Ti3Ru2Cu [P-3m1, trigonal] by DFT (PBEsol) => volume per atom 14.1 Å³/atom
ZnGeO3 [Pnma, orthorhombic] by DFT (PBEsol) => volume per atom 9.4 Å³/atom
W2Mo2S5Te3 [P3m1, trigonal], under uniaxial strain of -0.8% in the [11-20] direction by r2SCAN+D3(BJ) => volume per atom 20.3 Å³/atom
Zr3TiSe8 [P-43m] by r2SCAN meta-GGA => volume per atom 23.5 Å³/atom
GeSb4S7 [P-3m1, trigonal], (0001) in-plane biaxial strain of +0.75% by r2SCAN+rVV10 => volume per atom 23.7 Å³/atom
AuAlSnSe4 [I-4] by HSE06 hybrid DFT => volume per atom 27.0 Å³/atom
FeNi5As [P4/mmm, tetragonal] by PET-OMat-S (machine-learned potential) => volume per atom 12.1 Å³/atom
Hf3Pt5 [Pbam, orthorhombic] by DFT (PBEsol) => volume per atom 17.1 Å³/atom
La4PS7 [P-4m2, tetragonal] by DFT (PBEsol) => volume per atom 21.7 Å³/atom
Mg4Zn4S7Se [P3m1, trigonal], (10-10) in-plane biaxial strain of -1.5% by HSE06 hybrid DFT => volume per atom 21.4 Å³/atom
GdCdAsO [P4/nmm, tetragonal] by DFT (PBEsol) => volume per atom 18.7 Å³/atom
beta-Ti3Au [Pm-3n] by r2SCAN meta-GGA => volume per atom 16.5 Å³/atom [experiment: volume 16.54 Å³/atom (diffraction)]
Ta [Fm-3m] by r2SCAN meta-GGA => volume per atom 18.7 Å³/atom [experiment: Ta (P-421m): volume 18.44 Å³/atom (295 K, diffraction)]
Ti4CN3 [Cmmm, orthorhombic], under uniaxial strain of +0.8% in the [010] direction by r2SCAN meta-GGA => volume per atom 9.7 Å³/atom
C4Cl3CoO4Si [R3, rhombohedral] by HSE06+D3 => volume per atom 20.0 Å³/atom
Ge3Sn8C [P3m1, trigonal] by r2SCAN meta-GGA => volume per atom 28.8 Å³/atom
SC16 GaAs [Pa-3], +1.6% biaxial strain in the (001) plane by HSE06 hybrid DFT => volume per atom 21.6 Å³/atom [experiment: unstrained GaAs (F-43m): volume 22.59 Å³/atom (diffraction)]
Pb2Cd2SnSe5 [P-1, triclinic], at a pressure of 1 GPa by r2SCAN meta-GGA => volume per atom 26.0 Å³/atom
CaPt2AlSn [P4/nmm, tetragonal], under uniaxial strain of -1% in the [110] direction by r2SCAN meta-GGA => volume per atom 20.3 Å³/atom
wurtzite ZnO, (10-10) in-plane biaxial strain of -1.2% by HSE06 hybrid DFT => volume per atom 11.9 Å³/atom [experiment: unstrained ZnO (P63mc): volume 11.90 Å³/atom (293 K, diffraction)]
NiCoAl2 [P4/mmm] by DFT (PBEsol) => volume per atom 11.5 Å³/atom
ZnSb2 [P-3m1, trigonal] by PET-OMat-S (machine-learned potential) => volume per atom 25.1 Å³/atom
ScPt6Ag [P4/mmm, tetragonal], (001) in-plane biaxial strain of +0.8% by DFT (PBEsol) => volume per atom 15.5 Å³/atom
chalcopyrite CuBSe2, at a pressure of 6 GPa by DFT (PBEsol) => volume per atom 15.8 Å³/atom